Calculated properties

Hg6CdAs4Br6 (space group Pa-3) by r2SCAN+rVV10 → effective mass of electrons 1.66 mₑ
hafnon (hafnium(IV) silicate) by DFT (r2SCAN) → computed bandgap energy 5.96 eV; vs measured: HfSiO4 (amorphous): band gap = 6.0 eV
HgCdZn2S4 (space group I-42m), bands: hse06, direction: fastest, kelvin: 300, field: 100, length: 50 by ensemble Monte Carlo (on r2SCAN's valleys corrected by HSE06) → mean electron velocity over the first 50 nm of travel (E = 100 kV/cm) 2.47 10⁷ cm/s, μe along the field (Monte Carlo) 490 cm²/Vs
RbBiO2 (space group C2/c) by DFT (r2SCAN) → highest Γ-point phonon frequency without LO–TO splitting 553 cm-1, wavenumber of the most intense Raman band in the 120–400 cm⁻¹ region 126 cm-1, Raman efficiency of the most intense line between 120 and 400 cm⁻¹ 197.8 10⁻⁹ per cm and steradian, peak area of the strongest Raman mode in the 120–400 cm⁻¹ region normalized to the area of the entire spectrum 20 %, Raman efficiency summed over all non-longitudinal modes between 120 and 400 cm⁻¹ 287.3 10⁻⁹ per cm and steradian
KBa3Hf2Nb2O12 (space group P-4m2) by DFT (r2SCAN) → √⟨v_F²⟩ 4.07 10⁵ m/s, a-axis plasma energy ħω_p 2.51 eV, ħω_p,b 2.51 eV, Drude plasma frequency for E ∥ c 2.47 eV
K2PrSbS4 (space group P-1) by r2SCAN+rVV10 → B0 34 GPa
CaHo2Te3 (space group P-3m1) by DFT (r2SCAN) (remark: 4f levels left out) → computed bandgap energy 0.00 eV
BeSnTe2 (space group I-42d) by HSE06+D3 → magnetic moment per atom 0.00 Bohr magnetons per atom
HfIrAs (space group F-43m), temperature: 300, mass of: As, mass: 28.1 by Boltzmann equation in PET-MAD, on a structure that the potential relaxed and DFT didn't, with As's mass set to 28.1 → average lattice thermal conductivity at 300 K from the Boltzmann transport equation (machine-learned potential, mass of one element changed) 18.70 W/(m K), largest principal value of the MLIP-BTE lattice thermal conductivity tensor at 300 K after mass substitution on one element 18.70 W/(m K), Boltzmann-transport lattice thermal conductivity κl along the poorest-conducting direction at 300 K from a machine-learned force field after mass substitution on one element 18.70 W/(m K), ratio of maximum to minimum directional lattice thermal conductivity at 300 K from the Boltzmann transport equation with a machine learning potential and a modified atomic mass for one element 1.00, mean lattice thermal conductivity κl at 300 K from Boltzmann transport using an ML potential, with all elements monoisotopic and one assigned a different mass 18.81 W/(m K), mean frequency-normalised phonon broadening at 300 K from Boltzmann transport using an ML force field with one element's atomic mass artificially changed 0.46 %
NaLiCa4Sb2O2 (space group P-4m2) by hybrid DFT (HSE06) → smallest vertical energy difference, up to 5 eV, between the electron band and the next band near the conduction band edge in HSE06 0.24 eV, HSE06 mean effective mass m* of the heavier charge carrier 0.35 mₑ
MnFeSi2 (space group P21), double counting: fixed, bands: r2scan, kelvin: 600 by r2SCAN+DMFT at 600 K with a fixed double counting → sensitivity of the electrical resistivity to a factor-of-ten decrease in the assumed scattering rate 54 %
Ca5Sm2Rh(010) surface (space group Cmcm) by DFT (PBEsol) → E_surf 0.50 J/m2
rock salt manganous oxide (space group Fm-3m) by PBEsol+DMFT at 600 K with no U on the anions → E(α = 5 μm⁻¹) in DMFT (insulator) 3.3 eV, α(633 nm) from DMFT 0.1 per μm, R(633 nm) from DMFT 13 %, Eg (paramagnetic, DMFT optics) 1.3 eV, solar absorptance αs of a 200 nm thick film (DMFT) 7 %; vs measured: band gap = 3.6 eV
AgAlGeO4 (space group I-4) by hybrid DFT (HSE06) → computed smallest direct band-gap energy Eg,dir 3.94 eV
CaGeSi4 (space group P-3m1) by DFT (r2SCAN) → B0 74 GPa
Ca3Mg2Cu2As4 (space group P-3m1) by DFT (r2SCAN) → atomic volume 21.3 A^3/atom
NdCuO3 (space group R-3c) by r2SCAN+U → E_f -2.22 eV/atom
vacancy-ordered double perovskite cesium hexachlorostannate(IV), temperature: 300 by Boltzmann equation in r2SCAN → average relative linewidth ⟨Γ/ω⟩ at 300 K from the r2SCAN phonon Boltzmann equation 8.40 %
La15Al15HfSnO48(0001) surface (space group R3) by DFT (r2SCAN) (remark: may be polar) → E_surf 1.86 J/m2
double perovskite Sr2TiMoO6 (space group Fm-3m) by DFT (r2SCAN) → density 5.61 g/cm³, decomposition energy ΔEd (compound minus competing phases) 8 meV/atom, cohesive energy Ec 6.14 eV/atom, D(EF) 0.23 per eV per atom
Mo8BS16Br3 (space group R32) by hybrid DFT (HSE06) → computed smallest direct band-gap energy Eg,dir 2.12 eV
LaMg2TaN4 (space group I-42m) by DFT (r2SCAN) → magnetic moment per atom 0.00 Bohr magnetons per atom
chalcopyrite BeGeAs2 by DFT (r2SCAN) → atomic volume 19.8 A^3/atom
Cu3Cd (space group P63/mmc) by DFT (r2SCAN) → density 9.29 g/cm³, decomposition energy ΔEd (compound minus competing phases) 61 meV/atom, cohesive energy Ec 3.13 eV/atom, D(EF) 0.26 per eV per atom
Zr7N6H2 (space group R-3m) by DFT (LDA) → spin-fluctuation repulsion μs 0.05
LaIn14As (space group P4/mmm), wavelength: 532, thickness: 10 by r2SCAN+rVV10, from the optical spectrum → Drude plasma frequency 6.44 eV
IrP2 (space group P21/c) by Boltzmann equation in r2SCAN → off-diagonal share of the lattice thermal conductivity at 300 K from r2SCAN Boltzmann transport 0.17 %, κL anisotropy (max/min) at 300 K from the r²SCAN phonon BTE 1.13, smallest principal value of the lattice thermal conductivity tensor at 300 K from the Boltzmann transport equation with r²SCAN 49.56 W/(m K), average relative linewidth ⟨Γ/ω⟩ at 300 K from the r2SCAN phonon Boltzmann equation 0.32 %, average lattice thermal conductivity at 300 K (r2SCAN) 53.5 W/(m K)
SrGa2Si2As2 (space group R-3m) by r2SCAN+rVV10 → density 4.50 g/cm³, decomposition energy ΔEd (compound minus competing phases) 26 meV/atom, cohesive energy Ec 3.93 eV/atom
CuAu-ordered copper aluminum selenide, carriers: electrons by PBEsol, with the gap widened to HSE06's → optical dielectric constant ε∞ with the gap opened to match HSE06 6.6, total (electronic + ionic) dielectric constant with the gap shifted to that of HSE06 8.5
Al2Ti2GeO9 (space group R-3c) by DFT (r2SCAN) → density 4.66 g/cm³, cohesive energy Ec 6.17 eV/atom
Ba2CeS4 (space group Pbam) by AMSET without the carriers' screening of phonons (r2SCAN's bands fitted to HSE06's, with spin-orbit coupling) → polar optical phonon (POP) fraction of intrinsic electron scattering at 900 K 99 %, best-to-worst-axis S²σ ratio at 900 K from AMSET, at the electron concentration that maximizes the best-axis S²σ 18.8, AMSET power factor at 900 K and optimal electron doping along the most favourable axis 1.3 μW/(cm K²), electrical conductivity at an electron concentration of 10¹⁹ cm⁻³ and 900 K (AMSET) 0.00 S/cm, AMSET-calculated mobility at 900 K for an electron concentration of 10¹⁹ cm⁻³ 0.0 cm²/Vs
ScNb3O6 (space group R-3c) by HSE06, of the electrons alone, at long wavelengths → refractive index anisotropy (Δn) 1.170, RI 2.957